BEEF-vdW run on cubic Yb in Fm3̄m, cubic finished: v_L = 2.11 km/s, v_T = 1.27 km/s, T_D = 117 K [lab value: Yb (fcc, Fm-3m): longitudinal speed of sound = 1820 m/s; Yb (phase not stated): Debye temperature = 118 K (low-temperature limit)]
DFT-LDA run on chalcopyrite CdSiP₂ finished: v_L = 5.93 km/s, v_T = 3.22 km/s, T_D = 388 K [lab value: Debye temperature = 282 K (chalcopyrite)]
vdW-DF3-opt2 run on zinc-blende AlAs in F-43m finished: v_L = 5.81 km/s, v_T = 3.33 km/s, T_D = 384 K [lab value: longitudinal speed of sound = 5.7 km/s (approximate, derived from GaAs/AlAs superlattice line frequencies with elastic model, along growth axis, Raman folded acoustic phonons), Debye temperature = 416 K (single crystal)]
r²SCAN+rVV10 run on filled skutterudite LaFe₄Sb₁₂ finished: v_L = 4.59 km/s, v_T = 2.89 km/s, T_D = 334 K [lab value: longitudinal speed of sound = 4.6 km/s (skutterudite, 298 K, 99% dense), transverse speed of sound = 2.71 km/s (skutterudite, 298 K, 99% dense), Debye temperature = 315 K (skutterudite, 298 K, from elastic constants, 99% dense)]
rev-vdW-DF2 run on B1 NaCl finished: v_L = 4.68 km/s, v_T = 2.73 km/s, T_D = 318 K [lab value: longitudinal speed of sound = 4.666 km/s (isotropic speed), transverse speed of sound = 2.59 km/s (halite, isotropic polycrystal average), Debye temperature = 320 K (from elastic constants)]
r²SCAN+D3 run on type-I clathrate Ba₄Cu₃Ge₂₀ finished: v_L = 4.32 km/s, v_T = 2.37 km/s, T_D = 279 K [lab value: Debye temperature = 283 K (clathrate, X-ray powder diffraction)]
r²SCAN+D3 run on hexagonal LuCo₃B₂ in P6/mmm, hexagonal finished: v_L = 6.52 km/s, v_T = 3.87 km/s, T_D = 585 K [lab value: Debye temperature = 476 K (calorimetric, specific heat)]
DFT (PBEsol) run on A15 Nb₃Ir finished: v_L = 5.73 km/s, v_T = 3.04 km/s, T_D = 392 K [lab value: Debye temperature = 409 K (A15)]